DFT results

## B2 CuPd in Pm-3m, No. 221
HSE06 results
formation energy: -0.22 eV per atom
experimental value: formation enthalpy -25.3 kJ/mol

## ordered TaVGe₀.₅Si₀.₅ in P4mm, No. 99
GGA-PBEsol results
formation energy: -0.52 eV per atom

## Pt₃Pd₃Ta₂Mg₄ in P4/mmm, No. 123, 1 + 1 superlattice
r²SCAN results
formation energy: -0.70 eV per atom

## 2H-niobium disulfide
HSE06+D3(BJ) results
formation energy: -1.27 eV per atom
experimental value: NbS2 (phase not stated): formation enthalpy -356 kJ/mol (298.15 K)

## PtNiNb₂ in Pmm2, No. 25, 1 + 1 superlattice
LDA results
remark: doubtful: it includes the strain energy of another functional's geometry
formation energy: -0.38 eV per atom

## ZrTi2NiSi4 in Pm
LAK results
remark: doubtful: it includes the strain energy of another functional's geometry
formation energy: -0.46 eV per atom

## ReNdGe in P4/nmm, No. 129
r²SCAN results
formation energy: -0.35 eV per atom

## SnMg₂SrGe in I4mm, No. 107, 1 + 1 superlattice
vdW-DF-cx results
remark: doubtful: it includes the strain energy of another functional's geometry
formation energy: -0.52 eV per atom

## ordered AgAl₀.₅Ga₀.₅S₂ in P3m1, No. 156, 1 + 1 superlattice
PET-OMat-S (machine-learned potential) results
formation energy: -0.53 eV per atom

## SnZrS₄ in C2/m, No. 12
BEEF-vdW results
remark: doubtful: it includes the strain energy of another functional's geometry
formation energy: -0.96 eV per atom

## Ni₂TiSc₃ in P4/mmm, No. 123
AM05 results
remark: doubtful: it includes the strain energy of another functional's geometry
formation energy: -0.25 eV per atom

## ordered Sr₀.₅Ca₀.₅AuBi in P3m1, No. 156, 1 + 1 superlattice
r²SCAN results
formation energy: -0.80 eV per atom

## Ga₃RhCoMg₂ in P2/m, No. 10, 2 + 2 superlattice
PET-OMat-S (machine-learned potential) results
formation energy: -0.37 eV per atom

## Li₂Ni₃Cu₃ in R-3m, No. 166, 1 + 1 superlattice
GGA-PBEsol results
formation energy: 0.02 eV per atom

## HfTiIr2 in Pmma, 4 + 4 superlattice
r²SCAN results
formation energy: -0.98 eV per atom

## La4Se3S3 in Pm, 1 + 1 superlattice
PBEsol+D3(BJ) results
remark: doubtful: it includes the strain energy of another functional's geometry
formation energy: -2.10 eV per atom

## PbLu₃C in Pm-3m, No. 221
MACE-MPA-0 (machine-learned potential) results
formation energy: -0.60 eV per atom

## Nb5Pd in P4/mmm
OFR2 results
formation energy: -0.08 eV per atom

## ordered Zr₀.₅Ti₀.₅Te in P-6m2, No. 187, 1 + 1 superlattice
r²SCAN results
formation energy: -0.88 eV per atom

## ordered Ba₀.₅Sr₀.₅Cu₃Si in P2₁/m, No. 11, 2 + 2 superlattice
SevenNet-0 (machine-learned potential) results
formation energy: -0.23 eV per atom

## 3R-NbSe2 in R3m
rev-vdW-DF2 results
formation energy: -0.87 eV per atom

## ordered AlSe₀.₅S₀.₅ in Cmmm, No. 65, 1 + 1 superlattice
RPA@r²SCAN results
formation energy: -0.86 eV per atom

## CaRhO in P42/mmc
TM results
remark: doubtful: it includes the strain energy of another functional's geometry
formation energy: -1.23 eV per atom

## Ir3PtCoNi in Pc, 2 + 2 superlattice
PET-OMat-S (machine-learned potential) results
formation energy: 0.08 eV per atom

## GaHg₃Sr₄ in Pmm2, No. 25
rMS-RPBEl results
remark: doubtful: it includes the strain energy of another functional's geometry
formation energy: -0.49 eV per atom

## ordered LaNiSnSi₀.₅Ge₀.₅ in Amm2, No. 38, 1 + 1 superlattice
GGA-PBEsol results
formation energy: -0.78 eV per atom

## ordered YZn₀.₅Mg₀.₅ in P4/mmm, No. 123
GGA-PBEsol results
formation energy: -0.23 eV per atom

## ordered Ba₀.₅Sr₀.₅O₂ in C2/m, No. 12, 1 + 1 superlattice
AM05 results
formation energy: -1.99 eV per atom

## Ag₂SiSSe₂ in Cmc2₁, No. 36
LDA results
formation energy: -0.27 eV per atom

## Sc2Ag2Cu2InGa in P-4m2, 1 + 1 superlattice
r²SCAN results
formation energy: -0.32 eV per atom

## Y2CS in R3m
HSE06 results
formation energy: -1.41 eV per atom

## GaRbAsH in P6₃mc, No. 186
MS0 results
remark: doubtful: it includes the strain energy of another functional's geometry
formation energy: -0.44 eV per atom